First-principles data

As measured, Ta2N (P-31m) has a formation enthalpy of -270.7 kJ/mol (298.15 K, combustion bomb calorimetry). mBEEF gives the tantalum nitride Ta₂N (space group P3̄1m) (remark: doubtful: it includes the strain energy of another functional's geometry) a formation energy of -0.88 eV per atom.
r2SCAN gives the point defect Ir_Zn in Al₂O₄Zn spinel (1 in 8) (remark: doubtful) a largest local spin magnetic moment μ_spin of 1.766 μ_B.
r2SCAN predicts that the (10-10) surface of Ru2Ir2CuAl3 (space group R-3m) (6.1 Å film) has a work function φ of 4.68 eV.
LDA gives the chromium carbide Cr₃C₂ (space group R3̄c) (remark: without LO-TO splitting) an ω_max(Γ) of 739 cm-1.
r2SCAN predicts that the indium gold tin antimonide In₂Au₆SnSb (space group Pmm2) has a cell volume per atom of 21.4 A^3/atom.
PET-OMAD-S (machine-learned potential) gives intermetallic Au₂SnBi (space group P6̄m2) a Hill shear modulus of 19.81 GPa, an isotropic Young's modulus in the Voigt–Reuss–Hill (VRH) scheme of 55.09 GPa, an elastic constant C11 of 104.6 GPa, an elastic constant C12 of 69.66 GPa, an elastic constant C13 of 69.38 GPa and an elastic constant C33 of 136.1 GPa.
r2SCAN gives the point defect Ni_Au in intermetallic MgYAuCu (space group F4̄3m) (1 in 8) a unit-cell parameter a of 6.740 Å, a mean dopant-site bond length (CN = 8) of 2.851 Å and a volume change per atom of -1.252 %.
As measured, In0.8Ga0.2As (alloy, zinc blende, F-43m) has a band gap of 0.56 eV (film, 77 K, photoluminescence). LDA predicts that the (100) surface of indium gallium arsenide In₄GaAs₅ (space group I4̄) (14.2 Å film) has a calculated band gap of 0.72 eV.
LDA gives the point defect Mg_Rh⁰ in magnesium rhodium cobalt carbide MgRhCo₂C (space group P4/mmm) (30-atom cell, from the pure elements) (remark: doubtful: it includes the strain energy of another functional's geometry) a formation enthalpy of 0.74 eV.
SOGGA11 gives the point defect Mg_Ni in fluorite-type NiSi₂ (1 in 16) (remark: doubtful) an average DOS within approximately ±0.4 eV of the Fermi level of 0.353 states/eV per atom.
evGW0@r2SCAN predicts that the point defect Au_Hg in magnesium mercury zinc sulfide MgHgZnS₃ (space group C2) (1 in 5) has a calculated widest gap in the density of states around E_F of 0.993 eV.
r2SCAN gives Cu substituting for Pb in BaPbHf2O6 (space group Amm2) (1 in 4) a total magnetic moment per cell of 1 μ_B and a largest local spin magnetic moment μ_spin of 0.633 μ_B.
HSE06 predicts that the zirconium iron arsenide Zr₆FeAs₂ (space group P31m) has an average DOS within approximately ±0.4 eV of the Fermi level of 0.651 states/eV per atom.
PBEsol gives the point defect Ca_Y in CPRu₂Y (space group C2/c) (1 in 6) a substitution energy E_sub of 1.07 eV.
HSE06 gives the point defect Cᵢ⁰ in intermetallic Ag₂In (space group Pnma) (24-atom cell, Ag-rich) (remark: doubtful: it includes the strain energy of another functional's geometry) a formation enthalpy of 3.95 eV.
LDA gives intermetallic Ir₃Ni (space group Pmmm) an average DOS within approximately ±0.2 eV of the Fermi level of 1.159 states/eV per atom and a ⟨v_F⟩ of 3.397 10⁵ m/s.